Computed values

MnZn (space group Pm-3m)
functional: PET-OMat-S (machine-learned potential)
remark: not the ground state
K0: 86 GPa

La6AlSn (space group P4/mmm)
functional: PBE
K0: 43 GPa

AuSe3 (space group P4/mmm)
functional: PBE+D4
K0: 68 GPa

MgCl2 (space group P-4m2)
functional: LDA
K0: 19 GPa

YAlO3 (space group Imma)
functional: SevenNet-0+D3(BJ) (machine-learned potential)
K0: 191 GPa
expt.: YAlO3 (GdFeO3-type perovskite, Pnma): bulk modulus 192 GPa (isothermal, from high-pressure compression)

Ga3PAsSb (space group Cm)
functional: PET-OMat-S (machine-learned potential)
K0: 57 GPa

Sc2InN3 (space group P4/mmm)
functional: PBEsol
K0: 200 GPa

NaScZn4As4 (space group P2/m)
functional: PBEsol
K0: 66 GPa

4H-ZnS (space group P63mc), started as P63mc
functional: PBEsol
K0: 79 GPa
expt.: ZnS (sphalerite, F-43m): bulk modulus 77.1 GPa (298 K, adiabatic, from single-crystal constants)

AlBNAs (space group R3m)
functional: PET-OMAD-S (machine-learned potential)
K0: 147 GPa

Ni4HgGe (space group P-6m2)
functional: PET-OMat-S (machine-learned potential)
K0: 158 GPa

fcc Pd
functional: EAM (force field)
K0: 195 GPa
expt.: bulk modulus 184 GPa (fcc)

AuAgCd2 (space group Fm-3m)
functional: r2SCAN+D3(BJ)
K0: 108 GPa

layered LiNiO2 (space group R-3m)
functional: PBEsol
K0: 137 GPa

hexagonal MoSi2
functional: r2SCAN
K0: 222 GPa
expt.: MoSi2 (tetragonal, I4/mmm): bulk modulus 191.8 GPa (about 95% dense, 5.991 g/cc)

NdCoNi2B4 (space group Pm)
functional: SevenNet-l3i5 (machine-learned potential)
K0: 169 GPa

SnGeSi2O8 (space group Immm)
functional: MACE-MPA-0 (machine-learned potential)
K0: 233 GPa

zinc-blende GaN
functional: GFN1-xTB (tight binding)
K0: 97 GPa
expt.: GaN (wurtzite, P63mc): bulk modulus 210 GPa (Brillouin scattering)

RuCu3 (space group Pmmm)
functional: PET-OMat-S (machine-learned potential)
K0: 166 GPa

rock-salt HfN
functional: TPSS
K0: 280 GPa
expt.: bulk modulus 260 GPa

CsSnCl3 (space group Pm-3m), in the CsGeCl3 lattice
functional: PBEsol
K0: 52 GPa

Be3MgS3Se (space group R3m)
functional: PBEsol
K0: 78 GPa

In2GaP3 (space group P3m1)
functional: MACE-MPA-0 (machine-learned potential)
K0: 69 GPa

BaSrNbO4 (space group I4mm)
functional: MACE-MPA-0 (machine-learned potential)
K0: 99 GPa

Ge7Si (space group P3m1)
functional: PBE
K0: 61 GPa

MgCdZn4O6 (space group R3)
functional: CHGNet 0.3.0 (machine-learned potential)
K0: 111 GPa

SrTiO3 (space group Cmcm), in the SrHfO3 lattice
functional: PBE
K0: 88 GPa
expt.: unstrained SrTiO3 (cubic perovskite, Pm-3m): bulk modulus 173.3 GPa

Te (space group Pmma)
functional: PBE
K0: 32 GPa
expt.: Te (trigonal, P3121): bulk modulus 22 GPa

Mg2Sn2S3Se (space group Cm)
functional: SevenNet-l3i5 (machine-learned potential)
K0: 32 GPa

HfNb2TaC4 (space group R3m)
functional: PET-OMat-S (machine-learned potential)
K0: 275 GPa

WZ InP
functional: GFN1-xTB (tight binding)
K0: 68 GPa
expt.: InP (F-43m): bulk modulus 71.1 GPa

LaAs (space group P63/mmc), started as wurtzite
functional: PBE+D3
K0: 53 GPa
expt.: LaAs (Fm-3m): bulk modulus 92 GPa